Compound	Space group	Case	observed	Theory	Remark	Result
ReMoO6	P4/mmm	-	-	PBEsol	-	mean atomic volume 13.5 Å³ per atom
ZrTiVN3 (zirconium titanium vanadium nitride)	P3m1	-2% biaxial strain in the (11-20) plane	-	PBEsol	-	lattice parameter a 3.005 Å; c 7.229 Å; crystal density 6.698 g cm⁻³; ⟨d_NN⟩ 2.073 Å; minimum distance from Ti to its nearest neighbors 2.058 Å; distance from Ti to its farthest first-shell neighbor 2.132 Å
rutile GeO2	-	-1% biaxial strain in the (001) plane	unstrained GeO2 (P42/mnm): volume = 9.22 Å³/atom (diffraction)	rigid-ion Morse (force field)	-	mean atomic volume 9.3 Å³ per atom
Ag6MnV2F18 (silver manganese vanadium fluoride)	P-1	-	-	r2SCAN	-	net magnetic moment μ 0.18 μB/atom
CuPt-ordered GaInSb2	R3m	-	-	PBEsol	-	B_0 46 GPa
PbCsCl2Br perovskite	P4/mmm	-1.2% biaxial strain in the (100) plane	-	PET-OMAD-S+D3(BJ) (machine-learned potential)	-	strain energy 2.268 meV atom⁻¹; average in-plane stress (tensile positive) -0.878 GPa
wurtzite AlN	P63mc	+2% uniaxial strain along [0001]	-	PBEsol	-	electron effective mass 0.29 m_0
Ti-Ru-Ir-Al compound TiRuIrAl	P4mm	-	-	PET-MAD-S 1.6 (machine-learned potential)	-	B_0 199 GPa
Zn6S2Se3Te	P3m1	+4.5% shear strain between [0001] and [1-100]	-	PBEsol	-	⟨d_NN⟩ 2.391 Å; minimum distance from Zn to its nearest neighbors 2.304 Å; distance from Zn to its farthest first-shell neighbor 2.619 Å
HfCrN2 (hafnium chromium nitride)	P3m1	-	-	PBE	-	net magnetic moment μ 0.53 μB/atom
hcp Fe	-	-	-	PBE	doubtful: it includes the strain energy of another functional's geometry	total energy with respect to the body-centered cubic phase 60.81 meV atom⁻¹
Mn2Mg2SSeTe2	P4mm	-	-	MACE-MPA-0 (machine-learned potential)	not the ground state; doubtful: it includes the strain energy of another functional's geometry	E_f -0.63 eV per atom